Simulation summary

DFT-PBEsol run on NbV2Si2 [P4/mbm] finished: bulk modulus B0 = 199 GPa
PET-OMat-S (machine-learned potential) run on Ag2IrPd5 [P2/m] finished: bulk modulus B0 = 157 GPa
PET-OMat-S (machine-learned potential) run on InZn2YMg [I-4m2] finished: bulk modulus B0 = 59 GPa
SevenNet-0 (machine-learned potential) run on Rb2HfF4Cl2 [C2/m] finished: bulk modulus B0 = 15 GPa
DFT-r2SCAN run on AlRu [R-3m] finished: bulk modulus B0 = 223 GPa [expt.: AlRu (Pm-3m): bulk modulus = 208 GPa]
DFT-PBEsol run on KRbTl2O2 [Cm] finished: bulk modulus B0 = 23 GPa
PET-OMat-S+D3(BJ) (machine-learned potential) run on Zn4Hg3CdS8 [P3m1] finished: bulk modulus B0 = 64 GPa
MACE-MPA-0 (machine-learned potential) run on Al6Pd4RuCo [I4/mmm] finished: bulk modulus B0 = 165 GPa
DFT-PBEsol run on Ga2InIr3Fe3Ti3 [Imm2] finished: bulk modulus B0 = 227 GPa
PET-OMAD-S (machine-learned potential) run on GeO2 [I41/amd] finished: bulk modulus B0 = 176 GPa [expt.: GeO2 (P42/mnm): bulk modulus = 259 GPa (single crystal, ultrasonics)]
DFT (LDA) run on Ag2CdSnSe2S2 [Pm] finished: bulk modulus B0 = 59 GPa
DFT-r2SCAN run on AlGaZn2Sc [Imm2] finished: bulk modulus B0 = 91 GPa
SevenNet-0 (machine-learned potential) run on NbTaBi2O8 [C2] finished: bulk modulus B0 = 122 GPa
PET-MAD-S 1.6 (machine-learned potential) run on RhRbCs2F6 [R-3] (remark: doubtful) finished: bulk modulus B0 = 39 GPa
DFT-r2SCAN run on BiCu2In [Pmmn] finished: bulk modulus B0 = 80 GPa
DFT-PBEsol run on AuAgSe2 [C2/m] finished: bulk modulus B0 = 46 GPa
DFT-PBEsol run on Pt4Zn [I4/m] finished: bulk modulus B0 = 250 GPa
PET-OMAD-S (machine-learned potential) run on Al2La6CO [Fm-3m] finished: bulk modulus B0 = 60 GPa
DFT-PBEsol run on Cu2Zr2GeSiAs2 [P-4m2] finished: bulk modulus B0 = 136 GPa
MACE-MPA-0 (machine-learned potential) run on CdMgO2 [R3m] finished: bulk modulus B0 = 96 GPa
SevenNet-0 (machine-learned potential) run on CuNiHf4 [P4/mmm] finished: bulk modulus B0 = 121 GPa
MACE-MPA-0 (machine-learned potential) run on Hg4CdSe4Te [Imm2] finished: bulk modulus B0 = 39 GPa
PET-OMat-S (machine-learned potential) run on TaLi3Se4 [P-43m] finished: bulk modulus B0 = 9 GPa
PET-OMAD-S (machine-learned potential) run on SnV2 [I4/mmm] finished: bulk modulus B0 = 151 GPa